Simulation summary

According to HSE06@PBE, ZrSiO$_4$ (P2) has a theoretical minimum vertical band gap of 6.644 eV.
At the PBE+D3 level, BaSnS$_2$ (P2$_1$/c) shows a theoretical minimum vertical band gap of 1.835 eV. Experiment gives it a band gap of 2.4 eV (monoclinic).
According to PBE, TiSiC$_2$ (R3m) (+0.75% biaxial strain in the (0001) plane) has a theoretical minimum vertical band gap of 1.426 eV.
According to HSEsol, YAlGa2N4 (Cm) (on the lattice of YScGa2N4) has a theoretical minimum vertical band gap of 2.107 eV.
At the HSE06@PBE level, defect chalcopyrite ZnIn$_2$Te$_4$ shows a theoretical minimum vertical band gap of 1.658 eV. In the lab, ZnIn2Te4 (I-4) shows a smallest direct gap of 1.87 eV (reflectivity).
At the PBE level, CdZnO$_2$ (R3m) (-0.5% biaxial strain in the (0001) plane) (remark: doubtful: the gap is so narrow that the bands may be crossed or inverted) shows a theoretical minimum vertical band gap of 0.057 eV.
According to HSE06@PBE, Cs$_2$PbGeI$_6$ (Fm-3m) (+2% biaxial strain in the (001) plane) has a theoretical minimum vertical band gap of 1.248 eV.
At the HSE06@PBE level, Al4Se3S (P3m1) (on the lattice of Ga4Se3S) shows a theoretical minimum vertical band gap of 2.660 eV.
At the SCAN level, Li$_4$GeO$_4$ (P-1) (on the lattice of Li4SiO4) shows a theoretical minimum vertical band gap of 4.851 eV.
At the PBE level, MgZnGe$_2$O$_6$ (R3) (+1.6% uniaxial strain along [0001], other dimensions held) shows a theoretical minimum vertical band gap of 2.997 eV.
According to r2SCANh, rhombohedral BaTiO$_3$ (+1.6% uniaxial strain along [0001], other dimensions held) has a theoretical minimum vertical band gap of 4.051 eV. In experiments on unstrained BaTiO3 (P4mm), the smallest direct gap is 3.05 eV (298 K, optical absorption).
According to PBE, NaLiNb$_2$O$_6$ (R3) (+0.8% biaxial strain in the (11-20) plane) has a theoretical minimum vertical band gap of 3.216 eV.
At the HSE06@PBE level, NaBiF4 (R-3m, no. 166) shows a theoretical minimum vertical band gap of 6.056 eV.
According to HSE06, Ba$_2$Sn$_2$Se$_3$S (I4/mmm) (at 1 GPa) has a theoretical minimum vertical band gap of 0.664 eV.
According to LDA, Ge$_2$O$_3$H$_2$ (R-3) (+0.75% shear strain between [11-20] and [1-100]) has a theoretical minimum vertical band gap of 4.636 eV.
At the B3LYP level, Cd6S5Se (P3m1) shows a theoretical minimum vertical band gap of 2.130 eV.
At the HSE06 level, monteponite (CdO) shows a theoretical minimum vertical band gap of 2.229 eV. Measurements on it find a smallest direct gap of 2.3 eV (approximate).
At the PBE level, Hf4S7Se (R3m) shows a theoretical minimum vertical band gap of 0.556 eV.
At the GW (G₀W₀@PBE) level, Al4PAs3 (P-43m) (+2% uniaxial strain along [001]) shows a theoretical minimum vertical band gap of 1.810 eV.
At the LDA level, SnPbO2 (Cm) shows a theoretical minimum vertical band gap of 1.484 eV.
According to GW (G₀W₀@PBE), GaBP$_2$ (P3m1) has a theoretical minimum vertical band gap of 1.803 eV.
At the HSE06@PBE level, tetragonal Zn$_3$P$_2$ (-3% uniaxial strain along [110], other dimensions held) shows a theoretical minimum vertical band gap of 0.938 eV. In experiments on unstrained Zn3P2 (tetragonal, P42/nmc), the band gap is 1.5 eV (direct).
According to HSE06@PBE, Ga$_3$AlO$_6$ (R3) (-0.75% uniaxial strain along [0001]) has a theoretical minimum vertical band gap of 5.232 eV. Experiment gives Al0.5Ga1.5O3 (alloy, monoclinic beta, C2/m) a band gap of 5.15 eV (film, XPS energy loss onset).
At the PBEsol level, MgS (P6$_3$mc) (+2% biaxial strain in the (0001) plane) shows a theoretical minimum vertical band gap of 3.056 eV.